When In on the Sr site in strontium nitride chloride (R-3m, rhombohedral) (1-in-14 replacement) is calculated with r²SCAN+rVV10, the computed largest eigenvalue gap in the neighborhood of the Fermi level is 0.746 eV and the computed E_gap (HOMO-LUMO) is 0.493 eV.
We ran PBE+D3(BJ) on an atomically thin sheet of β-gallium monotelluride (3-layer) and found that its computed energy band gap is 0.5 eV. When GaTe (P63/mmc) is measured, the smallest direct gap is 1.45 eV (film, optical transmission).
We ran DFT (PBEsol) on N on the O site in rutile hafnium(IV) oxide (x_N = 6.25%) and found that its total spin moment per cell is 1 μ_B.
When CdNi₂O₄ (Fd-3m, cubic) is calculated with DFT (PBEsol), the total magnetic moment per atom is 0.3 μB per atom.
When a neutral S vacancy (site 2 of 2) in 4H-zinc monosulfide (+1.6% biaxial strain in the (0001) plane, 32-atom supercell) is calculated with DFT (PBEsol), the mean outward relaxation of the nearest neighbours around the defect is -0.134 Å and the maximum host-atom displacement is 0.627 Å.
When Co on the Cu site in lautite (AsCuS) (1-in-8 replacement) is calculated with DFT (PBE), the N(E) within ~0.4 eV of EF is 0.187 states/eV per atom, the spin polarisation of the electronic states near the Fermi level is -33.38 %, the total spin moment per cell is 1.864 μ_B and the maximum site-projected spin moment is 1.428 μ_B.
When an atomically thin sheet of rhombohedral diantimony triselenide (R-3m, rhombohedral) (3-layer) is calculated with PBE+D3(BJ), the ⟨dNN⟩ is 2.835 Å, the height difference Δz between the highest and lowest atoms is 25.63 Å and the avg. interlayer spacing is 9.383 Å.
We ran r²SCAN+D3(BJ) on Si6CN7 (P-3) (far pair) and found that its maximum site-projected spin moment is 0.392 μ_B.